{"formula": "selenospinel CuRh2Se4", "measured": "band gap = 0 eV (a metal, no gap)", "xc": "DFT-HSE06", "calculated band gap [eV]": 0.00}
{"formula": "Sc3PtNi2", "sg": "P4/mmm", "xc": "DFT-HSE06", "calculated band gap [eV]": 0.00}
{"formula": "ferroelectric LiNbO3", "sg": "R3c", "measured": "optical gap = 3.85 eV (single crystal, congruent composition, absorption edge at 322 nm)", "xc": "DFT-r2SCAN", "calculated band gap [eV]": 3.98}
{"formula": "benzene I (C6H6)", "case": "(010) plane strained biaxially by +1.5%", "measured": "unstrained C6H6 (Pbca): band gap = 7.6 eV (lower end of the quoted range of measured gaps)", "xc": "rVV10", "calculated band gap [eV]": 4.19}
{"formula": "NbV4Rh", "sg": "F-43m", "case": "-3% uniaxial strain along [001]", "xc": "DFT-HSE06", "calculated band gap [eV]": 0.00}
{"formula": "ZrTiTe4", "sg": "P2/m", "case": "(100) plane strained biaxially by +1.2%", "xc": "HSE06+D3(BJ)", "calculated band gap [eV]": 0.00}
{"formula": "W2SSeTe2", "sg": "P3m1", "xc": "GW (G0W0@r2SCAN)", "calculated band gap [eV]": 0.85}
{"formula": "CrGaB2O6", "sg": "R-3", "case": "magnetic configuration: parallel", "xc": "DFT-HSE06", "calculated band gap [eV]": 5.09}
{"formula": "BaMn2Ge2", "sg": "I4/mmm", "xc": "MVS", "calculated band gap [eV]": 0.00}
{"formula": "niobium(V) fluoride", "sg": "P4/n", "case": "under 1.5 GPa pressure", "xc": "DD-r2SCANH", "calculated band gap [eV]": 9.91}
{"formula": "Sn4GeSiC2", "sg": "Pm", "case": "+4.5% strain applied along the [100] axis", "xc": "DFT-HSE06", "calculated band gap [eV]": 0.00}
{"formula": "Rb3NiO2", "sg": "P42/mnm", "case": "ferromagnetic order", "xc": "SCAN", "calculated band gap [eV]": 1.18}
{"formula": "PbZn2O3", "sg": "Immm", "case": "under 5 GPa pressure", "xc": "TASK", "calculated band gap [eV]": 2.69}
{"formula": "RuBi4Br2", "sg": "I4/m", "xc": "r2SCAN+D3(BJ)", "remark": "doubtful: the cell's symmetry or starting geometry may have kept it from a lower structure", "calculated band gap [eV]": 0.73}
{"formula": "CoCu3C6N6", "sg": "P-31m", "xc": "RS-DDH", "calculated band gap [eV]": 4.92}
{"formula": "O3-sodium cobalt oxide", "sg": "R-3m", "xc": "PBE0", "calculated band gap [eV]": 4.82}
{"formula": "La3BiSe2", "sg": "P-3m1", "case": "+1.5% equibiaxial strain in (0001), other strain components zero", "xc": "BEEF-vdW", "calculated band gap [eV]": 0.00}
{"formula": "Zn2Ga3AlO8", "sg": "R-3m", "case": "under +1.8% shear between [1-100] and [0001]", "xc": "DFT-r2SCAN", "calculated band gap [eV]": 3.52}
{"formula": "Sc3CoPb3Ge2", "sg": "P-62m", "case": "in the unit cell of Sc3CoGa3Ge2", "xc": "DFT-HSE06", "calculated band gap [eV]": 0.00}
{"formula": "NbPt3", "sg": "P21/m", "case": "under 10 GPa pressure", "xc": "SG4", "calculated band gap [eV]": 0.00}
{"formula": "B4NP2As", "sg": "Pmm2", "case": "under 3 GPa pressure", "xc": "vdW-DF-C09", "calculated band gap [eV]": 0.00}
{"formula": "Cd3GeO", "sg": "Pm-3m", "case": "in the unit cell of Ca3GeO", "xc": "AM05", "calculated band gap [eV]": 0.00}
{"formula": "LiMgLa2Ru2Si4", "sg": "C222", "case": "(001) plane strained biaxially by +3%", "xc": "DFT-HSE06", "calculated band gap [eV]": 0.00}
{"formula": "CaCoS2O8", "sg": "C2/m", "case": "+0.5% strain applied along the [100] axis", "xc": "GW (G0W0@HSE06)", "calculated band gap [eV]": 7.72}